Simulation summary

We ran DFT (PBE) on trigonal NbMoCN [P3m1] and found that its density of states within about 0.2 eV of the Fermi energy is 0.190 states/eV per atom and its average Fermi velocity is 3.454 10⁵ m/s. We ran DFT (PBE) on trigonal PbSi2Ge3 [P3m1] ((0001) biaxial strain, ε = +1.5%) and found that its density of states within about 0.2 eV of the Fermi energy is 0.133 states/eV per atom, its E(ε) − E(0) is 4.013 meV/atom and its average in-plane stress (σxx + σyy)/2 (tensile > 0) is 1.623 GPa. We ran r2SCAN meta-GGA on monoclinic AgMo3 [P2/m] and found that its density of states within about 0.2 eV of the Fermi energy is 0.666 states/eV per atom. We ran DFT (PBE) on Ru3PtTiSi5 [P4mm] (remark: doubtful) and found that its density of states within about 0.2 eV of the Fermi energy is 0.300 states/eV per atom. We ran PBE+SOC on orthorhombic PtZrGe2 [Pmn21] ((010) biaxial strain, ε = +1.2%) and found that its density of states within about 0.2 eV of the Fermi energy is 0.404 states/eV per atom. We ran r2SCAN meta-GGA on MoGeSi [I4mm] (+1.5% uniaxial strain along [001], other dimensions held) and found that its density of states within about 0.2 eV of the Fermi energy is 0.103 states/eV per atom. We ran r2SCAN meta-GGA on monoclinic Sn4InCuAu2 [P2/m] (uniaxially strained by +2.25% along [100]) and found that its density of states within about 0.2 eV of the Fermi energy is 0.408 states/eV per atom, its E(ε) − E(0) is 1.944 meV/atom and its uniaxial stress σ (positive in tension) is 1.211 GPa. When hexagonal Ir2Si [P63/mmc] (under an applied pressure of 20 GPa) is calculated with MS2, the density of states within about 0.2 eV of the Fermi energy is 0.431 states/eV per atom. When monoclinic AlCu2Ni [P2/m] is calculated with DFT-LDA, the density of states within about 0.2 eV of the Fermi energy is 0.430 states/eV per atom and the average Fermi velocity is 5.524 10⁵ m/s. When HfTiGeSi3 [C2] is calculated with DFT-LDA, the density of states within about 0.2 eV of the Fermi energy is 0.355 states/eV per atom. When rocksalt ScS is calculated with r2SCAN meta-GGA, the density of states within about 0.2 eV of the Fermi energy is 0.519 states/eV per atom and the average Fermi velocity is 7.454 10⁵ m/s. When cubic MoZrBa2O6 [Fm-3m] (uniaxial ε_[111] = -3.6%, ε⊥ = 0) is calculated with DFT (PBEsol), the density of states within about 0.2 eV of the Fermi energy is 0.355 states/eV per atom, the spin polarisation near the Fermi level is 16.30 % and the uniaxial stress σ (positive in tension) is -11.26 GPa. When CsCl-type AgMg ((111) biaxial strain, ε = -0.75%) is calculated with DFT (PBE), the density of states within about 0.2 eV of the Fermi energy is 0.284 states/eV per atom and the average Fermi velocity is 12.88 10⁵ m/s. When tetragonal IrO2 [P42/mnm] is calculated with DFT (PBE), the density of states within about 0.2 eV of the Fermi energy is 0.482 states/eV per atom. When rocksalt TaC [Fm-3m] is calculated with optB88-vdW, the density of states within about 0.2 eV of the Fermi energy is 0.328 states/eV per atom and the average Fermi velocity is 9.287 10⁵ m/s. In the lab, Ni (Fm-3m) shows an ordered moment of 0.62 μB (for Ni, neutron scattering). We ran DFT-LDA on gamma-Ni and found that its density of states within about 0.2 eV of the Fermi energy is 1.713 states/eV per atom, its average Fermi velocity is 2.775 10⁵ m/s, its spin polarisation near the Fermi level is -79.77 % and its largest single-site spin moment (m_max) is 0.635 μB. We ran PBE+D3(BJ) on MgGePBi [R3m] (remark: doubtful) and found that its density of states within about 0.2 eV of the Fermi energy is 0.370 states/eV per atom. When TiNi4Al [F-43m] (-1.6% biaxial strain in the (001) plane) is calculated with r2SCAN meta-GGA, the density of states within about 0.2 eV of the Fermi energy is 0.780 states/eV per atom, the E(ε) − E(0) is 5.641 meV/atom and the average in-plane stress (σxx + σyy)/2 (tensile > 0) is -4.627 GPa. We ran r2SCAN meta-GGA on orthorhombic TaTiSi4 [F222] ((010) biaxial strain, ε = +2%) and found that its density of states within about 0.2 eV of the Fermi energy is 0.259 states/eV per atom and its average in-plane stress (σxx + σyy)/2 (tensile > 0) is 9.156 GPa. We ran DFT (PBEsol) on hexagonal CsC8 [P6/mmm] and found that its density of states within about 0.2 eV of the Fermi energy is 0.222 states/eV per atom. We ran r2SCAN+rVV10 on hexagonal Mn2AsP2 [P63/mmc] ((11-20) biaxial strain, ε = +2.25%) and found that its density of states within about 0.2 eV of the Fermi energy is 0.702 states/eV per atom. We ran r2SCAN+rVV10 on orthorhombic HfGeSi [F222] and found that its density of states within about 0.2 eV of the Fermi energy is 0.286 states/eV per atom. We ran DFT (PBE) on B2 PdAl [Pm-3m] (-1% biaxial strain in the (110) plane) and found that its density of states within about 0.2 eV of the Fermi energy is 0.319 states/eV per atom, its average Fermi velocity is 10.39 10⁵ m/s, its E(ε) − E(0) is 2.356 meV/atom and its average in-plane stress (σxx + σyy)/2 (tensile > 0) is -2.687 GPa. We ran DFT (PBE) on orthorhombic VNCl [Cmmm] and found that its density of states within about 0.2 eV of the Fermi energy is 0.351 states/eV per atom, its spin polarisation near the Fermi level is 64.43 % and its largest single-site spin moment (m_max) is 0.753 μB. When orthorhombic NbZrHfN3 [Imm2] (uniaxially strained by -1% along [100]) is calculated with DFT (PBE), the density of states within about 0.2 eV of the Fermi energy is 0.316 states/eV per atom, the E(ε) − E(0) is 1.242 meV/atom and the uniaxial stress σ (positive in tension) is -3.612 GPa. We ran DFT (PBEsol) on monoclinic WZrN [Cm] (with the lattice vectors of TiWN) and found that its density of states within about 0.2 eV of the Fermi energy is 0.300 states/eV per atom. When a 2D sheet of Ti2SSe3 (uniaxially strained in-plane by +1.5%, normal to a shortest lattice vector, remaining dimensions unchanged) is calculated with r2SCAN meta-GGA (remark: doubtful), the density of states within about 0.2 eV of the Fermi energy is 0.181 states/eV per atom. We ran WC on cubic Ga2Zn [Fm-3m] and found that its density of states within about 0.2 eV of the Fermi energy is 0.333 states/eV per atom and its average Fermi velocity is 13.24 10⁵ m/s. We ran DFT (PBEsol) on orthorhombic AlB2N2P [Imm2] (-3.6% (001) biaxial strain, out-of-plane dimension fixed) and found that its density of states within about 0.2 eV of the Fermi energy is 0.109 states/eV per atom, its E(ε) − E(0) is 38.41 meV/atom and its average in-plane stress (σxx + σyy)/2 (tensile > 0) is -14.16 GPa. When tetragonal Ni2KSe2 [I4/mmm] ((001) biaxial strain, ε = +0.8%) is calculated with LAK, the density of states within about 0.2 eV of the Fermi energy is 1.044 states/eV per atom. We ran PW91 on Co4Al3Fe [P4/mmm] (+3% biaxial strain in the (100) plane) (remark: doubtful) and found that its density of states within about 0.2 eV of the Fermi energy is 0.346 states/eV per atom and its spin polarisation near the Fermi level is 37.88 %. We ran rSCAN on orthorhombic WVZr [Imma] and found that its density of states within about 0.2 eV of the Fermi energy is 1.169 states/eV per atom.